Mg2CdZn2Se5 in Imm2 by HSE06 hybrid DFT => calculated minimum direct energy gap 2.46 eV
LiBeN in P2$_{1}$/c, #14 by HSE06 hybrid DFT => calculated minimum direct energy gap 4.15 eV
TlCaBr$_{3}$ in Cmcm, #63 by HSE06 hybrid DFT => calculated minimum direct energy gap 4.75 eV
LaBiO3 in R3c by HSE06 hybrid DFT => calculated minimum direct energy gap 4.50 eV
NdCuOTe in P4/nmm by HSE06 hybrid DFT (remark: 4f levels left out) => calculated minimum direct energy gap 2.60 eV, calculated band gap including spin-orbit coupling 2.04 eV; vs measured: band gap = 2.26 eV (293 K, optical absorption edge)
CsPO$_{3}$ in Pnma, #62 by HSE06 hybrid DFT => calculated minimum direct energy gap 6.71 eV
ScTaO$_{4}$ in C2/m, #12 by HSE06 hybrid DFT => calculated minimum direct energy gap 5.81 eV, calculated band gap including spin-orbit coupling 5.24 eV
Zn$_{2}$Sn$_{2}$AsP$_{3}$ in C2, #5 by HSE06 hybrid DFT => calculated minimum direct energy gap 1.46 eV, calculated band gap including spin-orbit coupling 1.41 eV
Ag$_{2}$Ta$_{4}$O$_{11}$ in R-3c, #167 by HSE06 hybrid DFT => calculated minimum direct energy gap 4.22 eV, ρ 9.00 g/cm3, energy above the convex hull of competing phases -18 meV/atom; vs measured: band gap = 3.9 eV (powder)
BaNb2O6 in Fm-3m by HSE06 hybrid DFT => calculated minimum direct energy gap 2.75 eV, calculated band gap including spin-orbit coupling 2.71 eV, ρ 5.54 g/cm3, energy above the convex hull of competing phases 94 meV/atom; vs measured: BaNb2O6 (C2221): band gap = 3.77 eV (powder, diffuse reflectance), band gap = 3.84 eV (powder, diffuse reflectance); BaNb2O6 (orthorhombic): density = 5.44 g/cm³ (298 K)
BaPb(BO$_{3}$)$_{2}$ in R-3, #148 by HSE06 hybrid DFT => calculated minimum direct energy gap 4.17 eV
PbAu$_{3}$O$_{6}$ in R-3, #148 by HSE06 hybrid DFT => calculated minimum direct energy gap 1.52 eV
Ca$_{3}$BN$_{3}$ in P4/mmm, #123 by HSE06 hybrid DFT => calculated minimum direct energy gap 1.34 eV
Na$_{2}$ZnSe$_{2}$ in Ibam, #72 by HSE06 hybrid DFT => calculated minimum direct energy gap 2.94 eV; vs measured: band gap = 2.9 eV (powder, diffuse reflectance)
Sc$_{11}$Ga$_{20}$ReO$_{48}$ in F222, #22 by HSE06 hybrid DFT => calculated minimum direct energy gap 2.38 eV
GdGaO$_{3}$ in Pnma, #62 by HSE06 hybrid DFT => calculated minimum direct energy gap 5.73 eV, calculated band gap including spin-orbit coupling 5.71 eV
PbC$_{2}$O$_{4}$ in P-1, #2 by HSE06 hybrid DFT => calculated minimum direct energy gap 4.18 eV
YBiTe3 in R3m by HSE06 hybrid DFT => calculated minimum direct energy gap 1.31 eV, calculated band gap including spin-orbit coupling 0.00 eV
AuAsO4 in C2/c by HSE06 hybrid DFT => calculated minimum direct energy gap 3.79 eV
CsAlTe$_{3}$ in P2$_{1}$/c, #14 by HSE06 hybrid DFT => calculated minimum direct energy gap 2.23 eV
farringtonite-type Co$_{3}$(PO$_{4}$)$_{2}$ by HSE06 hybrid DFT => calculated minimum direct energy gap 4.74 eV, ρ 3.77 g/cm3, energy above the convex hull of competing phases -64 meV/atom; vs measured: density = 3.8 g/cm³ (monoclinic)
Ba2PrTaO6 in R-3 by HSE06 hybrid DFT (remark: 4f levels left out) => calculated minimum direct energy gap 5.17 eV, calculated band gap including spin-orbit coupling 5.00 eV
KNaSe in P4/nmm by HSE06 hybrid DFT => calculated minimum direct energy gap 3.08 eV, calculated band gap including spin-orbit coupling 2.95 eV
Bi4Zr3O12 in Ccc2 by HSE06 hybrid DFT => calculated minimum direct energy gap 4.30 eV, calculated band gap including spin-orbit coupling 3.78 eV, ρ 7.52 g/cm3, energy above the convex hull of competing phases 47 meV/atom
CsPbIBr2 in Pnma by HSE06 hybrid DFT => calculated minimum direct energy gap 3.49 eV
Rb$_{2}$TeO$_{3}$ in C2/m, #12 by HSE06 hybrid DFT => calculated minimum direct energy gap 4.93 eV
CuHg$_{2}$GaSe$_{4}$ in I-42m, #121 by HSE06 hybrid DFT => calculated minimum direct energy gap 0.45 eV, calculated band gap including spin-orbit coupling 0.35 eV
CuMgInTe3 in Cm by HSE06 hybrid DFT => calculated minimum direct energy gap 1.36 eV, calculated band gap including spin-orbit coupling 1.18 eV
GaSiTe in R-3m, #166 by HSE06 hybrid DFT => calculated minimum direct energy gap 1.64 eV
Bi$_{2}$GeO$_{5}$ in Cmc2$_{1}$, #36 by HSE06 hybrid DFT => calculated minimum direct energy gap 3.86 eV, calculated band gap including spin-orbit coupling 3.48 eV; vs measured: Bi2GeO5 (orthorhombic, Cmc21): optical gap = 3.35 eV (powder, nanostructure, from absorption edge near 370 nm, nanosheet microflowers, UV-vis diffuse reflectance)
HgZn$_{2}$Te$_{3}$ in Cc, #9 by HSE06 hybrid DFT => calculated minimum direct energy gap 1.43 eV, calculated band gap including spin-orbit coupling 1.13 eV
Mg2InSbN4 in Pmn21 by HSE06 hybrid DFT => calculated minimum direct energy gap 2.28 eV, calculated band gap including spin-orbit coupling 2.28 eV